According to SCAN, MgZnO2 [P-4m2] (-1% biaxial strain in the (001) plane) has an atomic volume of 11.7 Å3/atom. According to PET-OMat-S (machine-learned potential), hafnium vanadium silicide (HfVSi4) [#38] has an atomic volume of 14.8 Å3/atom. According to revTPSS, Pt (under 4.5 GPa pressure) has an atomic volume of 14.8 Å3/atom. In the lab, Pt (Fm-3m) at ambient pressure shows a volume of 15.09 Å³/atom (diffraction). At the DFT (PBE) level, the Tl-Pb compound TlPb3 [#225] shows an atomic volume of 32.0 Å3/atom. According to DFT (r2SCAN), ordered InP0.5As0.5 [#156] has an atomic volume of 27.0 Å3/atom. At the MACE-MPA-0 (machine-learned potential) level, BaCd2PSb [#156] shows an atomic volume of 29.7 Å3/atom. According to MACE-MPA-0 (machine-learned potential), CdIn2Se2Te2 [#39] has an atomic volume of 34.0 Å3/atom. At the MACE-MPA-0+D3(BJ) (machine-learned potential) level, ScPb2BiO6 [Pmm2] shows an atomic volume of 14.9 Å3/atom. According to DFT (PBE), ordered Sn0.5Ge0.5S [#123] has an atomic volume of 22.9 Å3/atom. According to DFT (r2SCAN), ordered Hf0.5Zr0.5SiO4 [#3] has an atomic volume of 11.1 Å3/atom. At the SevenNet-0 (machine-learned potential) level, W3GeSi5 [#42] (under 10 GPa pressure) shows an atomic volume of 13.4 Å3/atom. At the MACE-MPA-0 (machine-learned potential) level, B2 RhFe shows an atomic volume of 13.7 Å3/atom. When it is measured, the volume is 13.41 Å³/atom (diffraction).